[RPBE] Pd2GaSn3 in Pcca, (101) surface: carbon adsorption energy calculated with the RPBE functional = 3.73 eV, E_ads of CH3 (RPBE) = 0.95 eV, E_ads(C) − E_ads(CH3) (RPBE) = 2.78 eV
[DFT (r2SCAN)] ZnInF3 in Pm-3m, No. 221: calculated lowest direct bandgap = 3.28 eV
[r2SCAN+U] brownmillerite-type Sr2FeScO5: calculated lowest direct bandgap = 3.10 eV
[hybrid DFT (HSE06)] LiHf2N3 in Immm: calculated lowest direct bandgap = 1.83 eV, calculated energy gap including spin-orbit interaction = 1.55 eV
[r2SCAN+rVV10, against HSE06's band edges] Al2Te2Se in Cc, No. 9, Mg dopant on an Al site: magnesium acceptor depth relative to the valence band edge = 0.64 eV, depth of the deepest CTL from the closest band edge = 0.64 eV
[RPBE] PdRhO4 in P2/m, No. 10, (1 0 -1) slab: chlorine adsorption energy calculated with the RPBE functional = 0.62 eV
[r2SCAN+rVV10] Pr6OsBr10 in P-1, No. 2: CBM effective mass = 1.87 mₑ
[r2SCAN+D4] Bi(HSeO3)(SeO3) in Cmc2_1, No. 36: formation energy from the elements = -0.99 eV/atom
[DFT (r2SCAN)] Sc2Hf4Re9Al3 in R-3m, No. 166, (0001) slab: surface energy per unit area = 2.32 J m⁻²
[DFT (r2SCAN)] C40 tantalum disilicide: bulk modulus B = 196 GPa; vs lab value: bulk modulus 192.5 GPa (295 K, resonant ultrasound spectroscopy)
[DFT (r2SCAN)] NiPt5GaAl in P4/mmm, No. 123, (1 1 2) slab: surface energy per unit area = 1.69 J m⁻²
[DFT (r2SCAN)] Mg22Ti6O27 in Cmmm, No. 65: calculated band-gap energy = 0.00 eV
[DFT (r2SCAN)] tetragonal tungsten disilicide: elastic shear modulus = 208 GPa, Young's modulus = 482 GPa; vs lab value: shear modulus 204 GPa, Young's modulus 468 GPa
[DFT (r2SCAN)] SrSmCuS3 in Pnma, No. 62: D_calc = 4.88 g/cm3, decomposition energy (negative if stable) = -36 meV/atom
[the study of a defect (r2SCAN+rVV10, against HSE06's band edges)] Zr2O2SeS in P4/nmm, interstitial H: defect formation energy E_f (E_F at midgap, most favorable chemical potentials) = 2.14 eV
[DFT (r2SCAN)] Sc11ThN12 in P4/mmm, No. 123: volume per atom = 12.1 Å^3/atom
[mTASK] cubic BaSnO3 in Pm-3m: calculated difference between the minimum direct gap and the fundamental gap in mTASK = 0.48 eV
[RPBE] Y2Ni2Cd in P4/mbm, No. 127, (2 0 1) slab (remark: relaxed again to a volume 9% larger than its try's): nitrogen adsorption energy calculated with the RPBE functional = -0.73 eV
[r2SCAN+rVV10] Cs2ZrSnTe4 in P2/m, No. 10: bulk modulus B = 31 GPa
[r2SCAN+rVV10] BaSe2 in C2/c: formation energy from the elements = -1.63 eV/atom
[band alignment in G0W0 (on r2SCAN's bands)] orthorhombic lanthanum gallate in Pnma, No. 62, (1 2 1) slab (remark: about 0.5 eV less on a face of like energy): E_vac − E_VBM (G0W0, lowest-energy surface) = 7.94 eV, G0W0 electron affinity of the most stable surface = 2.03 eV
[DFT (r2SCAN)] Rb13K4CuC18O18N18 in C2, No. 5, (1 1 1) slab: surface energy per unit area = 0.25 J m⁻²
[DFT (r2SCAN)] La3Cu2Sb4 in I-42d, elements: metals: lowest antisite pair formation energy = 2.18 eV
[r2SCAN+rVV10] KIn3Cl4 in R3m, (40-41) surface: surface energy per unit area = 0.24 J m⁻²